{"formula": "tetragonal Cd4N2Se", "sg": "I-4", "xc": "hybrid DFT (HSE06)", "calculated lowest direct bandgap [eV]": 0.87, "density [g cm⁻³]": 5.17, "energy relative to competing phases [meV atom⁻¹]": 499}
{"formula": "ZnGe5As2", "sg": "P-4m2", "xc": "hybrid DFT (HSE06)", "calculated lowest direct bandgap [eV]": 0.10, "density [g cm⁻³]": 5.25, "energy relative to competing phases [meV atom⁻¹]": 18}
{"formula": "orthorhombic In2HfO5", "sg": "Pnma", "xc": "hybrid DFT (HSE06)", "calculated lowest direct bandgap [eV]": 3.17, "calculated energy gap including spin-orbit interaction [eV]": 3.12}
{"formula": "ZnInGaSnO6", "sg": "R3", "xc": "hybrid DFT (HSE06)", "calculated lowest direct bandgap [eV]": 3.32, "density [g cm⁻³]": 6.95}
{"formula": "Tl2Zn3Se4", "sg": "P2/c", "xc": "hybrid DFT (HSE06)", "calculated lowest direct bandgap [eV]": 2.26}
{"formula": "In4S3", "sg": "C2/m", "xc": "hybrid DFT (HSE06)", "calculated lowest direct bandgap [eV]": 1.21}
{"formula": "rhombohedral Al3Sb4", "sg": "R3m", "xc": "hybrid DFT (HSE06)", "calculated lowest direct bandgap [eV]": 1.08}
{"formula": "orthorhombic Cs2SiO2F2", "sg": "Pnma", "xc": "hybrid DFT (HSE06)", "calculated lowest direct bandgap [eV]": 5.87, "calculated energy gap including spin-orbit interaction [eV]": 5.86}
{"formula": "trigonal ordered Ga0.75Al0.25As", "sg": "P3m1", "experiment": "Ga0.75Al0.25As (alloy, F-43m): band gap = 1.81 eV (film, 300 K, direct, reflectivity)", "xc": "hybrid DFT (HSE06)", "calculated lowest direct bandgap [eV]": 1.51, "calculated energy gap including spin-orbit interaction [eV]": 1.39}
{"formula": "triclinic Y4CoGa3W4O24", "sg": "P1", "xc": "hybrid DFT (HSE06)", "calculated lowest direct bandgap [eV]": 3.78, "calculated energy gap including spin-orbit interaction [eV]": 3.71}
{"formula": "cubic ordered Mg3As1.5P0.5", "sg": "Ia-3", "xc": "hybrid DFT (HSE06)", "calculated lowest direct bandgap [eV]": 2.00}
{"formula": "orthorhombic manganese silicon nitride", "sg": "Pca2_1", "xc": "hybrid DFT (HSE06)", "calculated lowest direct bandgap [eV]": 3.98}
{"formula": "Ta2Co2InSb", "sg": "P-4m2", "xc": "hybrid DFT (HSE06)", "calculated lowest direct bandgap [eV]": 0.86}
{"formula": "trigonal PbSn2S6", "sg": "P-31m", "xc": "HSE06+D3", "calculated lowest direct bandgap [eV]": 1.56, "density [g cm⁻³]": 5.30}
{"formula": "SrPb4Se5", "sg": "R-3m", "xc": "hybrid DFT (HSE06)", "calculated lowest direct bandgap [eV]": 1.12}
{"formula": "ZrTaONS2", "sg": "P21", "xc": "hybrid DFT (HSE06)", "calculated lowest direct bandgap [eV]": 3.24, "calculated energy gap including spin-orbit interaction [eV]": 2.70}
{"formula": "orthorhombic Cs2Se2S", "sg": "Pmc2_1", "xc": "hybrid DFT (HSE06)", "calculated lowest direct bandgap [eV]": 1.90, "calculated energy gap including spin-orbit interaction [eV]": 1.76}
{"formula": "monoclinic ordered Sn0.5Si0.5O2", "sg": "P2_1/c", "xc": "DFT (r2SCAN)", "calculated lowest direct bandgap [eV]": 2.98}
{"formula": "monoclinic zirconium tungstate", "sg": "C2/c", "experiment": "ZrW2O8 (P213): band gap = 4.0 eV (powder)", "xc": "hybrid DFT (HSE06)", "calculated lowest direct bandgap [eV]": 4.61}
{"formula": "Rb4Te3S3", "sg": "P1", "xc": "r2SCAN+rVV10", "calculated lowest direct bandgap [eV]": 1.20}
{"formula": "Ti2V8O15", "sg": "C2/c", "xc": "DFT (r2SCAN)", "calculated lowest direct bandgap [eV]": 0.07}
{"formula": "Ba3Si4C2", "sg": "Ibam", "xc": "DFT (r2SCAN)", "calculated lowest direct bandgap [eV]": 0.76}
{"formula": "CdAl2SiN4", "sg": "Cmc21", "xc": "hybrid DFT (HSE06)", "calculated lowest direct bandgap [eV]": 3.61, "calculated energy gap including spin-orbit interaction [eV]": 3.61}
{"formula": "hexagonal tungsten sulfoselenide", "sg": "P6_3mc", "experiment": "WSeS (P3m1): optical gap = 1.84 eV (film, 1 layer, photoluminescence band centre); WSeS (alloy, P63/mmc): optical gap = 1.77 eV (1 layer, micro-photoluminescence peak)", "xc": "HSE06+D3", "calculated lowest direct bandgap [eV]": 2.29, "calculated energy gap including spin-orbit interaction [eV]": 1.11, "density [g cm⁻³]": 9.18, "energy relative to competing phases [meV atom⁻¹]": 6}
{"formula": "ScO", "sg": "P-6m2", "xc": "DFT (r2SCAN)", "calculated lowest direct bandgap [eV]": 1.33}
{"formula": "orthorhombic KNaLiP7", "sg": "P2_12_12_1", "xc": "hybrid DFT (HSE06)", "calculated lowest direct bandgap [eV]": 2.94}
{"formula": "monoclinic Cu4Ge11Te13", "sg": "Cm", "xc": "hybrid DFT (HSE06)", "calculated lowest direct bandgap [eV]": 0.97}
{"formula": "CsTaW2N6", "sg": "I41/amd", "xc": "hybrid DFT (HSE06)", "calculated lowest direct bandgap [eV]": 1.98}
{"formula": "tetragonal tantalum borate", "sg": "I4_1/amd", "xc": "hybrid DFT (HSE06)", "calculated lowest direct bandgap [eV]": 5.29}
{"formula": "cubic Sr4HfSb4", "sg": "P-43n", "xc": "hybrid DFT (HSE06)", "calculated lowest direct bandgap [eV]": 1.79}
{"formula": "monoclinic BiAsO3", "sg": "Cc", "xc": "HSEsol", "calculated lowest direct bandgap [eV]": 3.92, "density [g cm⁻³]": 6.49, "energy relative to competing phases [meV atom⁻¹]": 84}
{"formula": "monoclinic Al2SiO5", "sg": "C2/c", "experiment": "Al2SiO5 (Pnma): band gap = 9.1 eV (single crystal, XPS valence edge plus core-level electron energy loss onset); Al2SiO5 (phase not stated): density = 3.145 g/cm³", "xc": "hybrid DFT (HSE06)", "calculated lowest direct bandgap [eV]": 8.00, "density [g cm⁻³]": 4.01, "energy relative to competing phases [meV atom⁻¹]": 92}